DFT results

Crystal  Symmetry  System  Functional  Remark  Result  expt.
sodium bismuth disulfide (NaBiS$_2$)  I4$_1$/amd, No. 141  +1% isotropic strain within the (001) plane  PET-MAD-S 1.6 (machine-learned potential)  -  energy relative to the unstrained cell 2.184 meV/atom; mean in-plane stress, positive in tension 1.461 GPa  -
In$_2$SeS  P6$_3$mc, No. 186  at 2 GPa  PBE+D3(BJ)  -  change in volume -5.700 %  -
CuSeO4  Cmcm  -  DFT-PBEsol  -  volume 12 Å³/atom  -
TmFe₄B  No. 191  -  DFT-PBE  -  formation energy -0.3 eV/atom  -
elemental silicon (Si)  Ia$\bar{3}$, No. 206  -  spline MEAM (force field)  -  volume 17 Å³/atom  volume = 18.26 Å³/atom (diffraction)
Hg$_2$AgAu  Fm$\bar{3}$m, No. 225  -  MACE-MPA-0 (machine-learned potential)  -  formation energy 0.1 eV/atom  -
InCuAgNi$_3$  P$\bar{6}$m2, No. 187  at 10 GPa  DFT-PBEsol  -  volume 13 Å³/atom  -
rock-salt HfC  Fm-3m  +2% biaxial strain in the (001) plane, other dimensions held  RPBE  -  lowest optical phonon at the zone centre (negative if imaginary) 365.6 cm⁻¹  -
LiCrAsI  P3m1  -  revPBE  -  magnetic moment 0.8 μB/atom  -
Hg$_5$S$_2$Se$_2$Te  R3m, No. 160  -  DFT (LDA)  -  volume 28 Å³/atom  -
Ga$_2$InScN$_4$  Pm, No. 6  -  DFT-PBEsol  -  formation energy -0.7 eV/atom  -
Sn$_2$TiS$_5$Se  P3m1, No. 156  cell parameters taken from HfSn$_2$S$_5$Se  DFT-PBE  -  computed smallest direct gap 0.383 eV  -
ScGaAlN3  I4mm  -  DFT-PBEsol  without LO-TO splitting  highest zone-center phonon 712 cm-1  -
ReSSe  P-3m1  -  HSEsol  -  computed band gap 0.0 eV  ReSSe (alloy, P-1): optical gap = 1.39 eV (exciton peak in optical absorption)
CoLi$_4$TeO$_6$  C2, No. 5  -  PBE+U  -  lattice constant a 5.244 Å; lattice constant b 9.026 Å; lattice constant c 5.204 Å; β of the conventional cell 110.5 °  -
MnZnSeTe  R$\bar{3}$m, No. 166  ↑↓↑↓ spin stacking of (10$\bar{1}$0) planes  DFT (LDA)  -  magnetic moment 0.0 μB/atom  -
cadmium metavanadate (CdV$_2$O$_6$)  Fm$\bar{3}$m, No. 225  at 10 GPa  HSEsol  -  computed smallest direct gap 0.938 eV  -
NbTaO$_5$  Pmm2, No. 25  shear strain of +5.4% between the [010] and [100] directions  PBE0@PBE  -  computed smallest direct gap 5.273 eV  -
Mo$_3$NbN$_4$  P2/m, No. 10  -1% [001] uniaxial strain  DFT-r2SCAN  -  longest distance from N to its first shell of neighbours 2.195 Å; mean transverse strain 0.273 %  -
Ge$_2$As$_2$Te$_5$  P$\bar{3}$m1, No. 164  +3% [11$\bar{2}$0] uniaxial strain  rev-vdW-DF2  -  lattice constant a 4.165 Å; lattice constant c 16.43 Å; density 6.172 g/cm³; mean distance to the nearest neighbour 2.915 Å; shortest distance from Ge to its first shell of neighbours 2.959 Å; longest distance from Ge to its first shell of neighbours 3.004 Å  unstrained Ge2As2Te5 (trigonal, P-3m1): a = 4.084, c = 17.01 Å, density = 6.3 g/cm³ (X-ray density)
PdNiAg2  Pmmm  -  DFT-PBEsol  -  largest spin moment on one atom 0.423 μB  -
HfMoO5  Pm  -3% uniaxial strain along [100]  PBE0@PBE  -  computed smallest direct gap 2.820 eV  -
Na$_2$O$_6$IBr  Cm, No. 8  -  DFT-PBEsol  doubtful  hole mass (harmonic mean over directions) 4.114 m_e  -
Sn$_2$SiC  Cm, No. 8  -  DFT-PBE  -  formation energy 0.4 eV/atom  -
Pb$_2$Cs$_2$Cl$_3$Br$_3$  Pmmm, No. 47  -  SevenNet-0 (machine-learned potential)  -  formation energy -1.5 eV/atom  -
ScGaZnO4  R3m  -  DFT-r2SCAN  doubtful  hole mass (harmonic mean over directions) 1.364 m_e  -
CuNiCo  Imm2, No. 44  shear strain of +3.6% between the [010] and [100] directions  DFT-PBEsol  -  density of states within about 0.2 eV of the Fermi level 1.185 states/eV per atom; mean Fermi velocity 2.306 10⁵ m/s; spin polarisation near the Fermi level -74.07 %; largest spin moment on one atom 1.644 μB; energy relative to the unstrained cell 5.673 meV/atom; shear stress 4.744 GPa  -
Ni$_2$GdSi$_3$  P6/mmm, No. 191  -  DFT-PBE  -  density of states within about 0.2 eV of the Fermi level 0.463 states/eV per atom; spin polarisation near the Fermi level -18.93 %; largest spin moment on one atom 6.907 μB  -
lithium metaborate (LiBO$_2$)  P3m1, No. 156  -  WC  -  computed band gap 4.2 eV  LiBO2 (P21/c): optical gap = 7.56 eV (vacuum-UV transmission cutoff)
antiperovskite AlGd$_3$C  -  -0.5% isotropic strain within the (001) plane  DFT-r2SCAN  -  magnetic moment 4.3 μB/atom  -
Nb$_2$Se$_2$STe  -  2D form  DFT-PBE  -  density of states within about 0.2 eV of the Fermi level 0.853 states/eV per atom  -
CaLiP  P$\bar{6}$2m, No. 189  -  HSE06@PBE  -  computed band gap 2.4 eV  -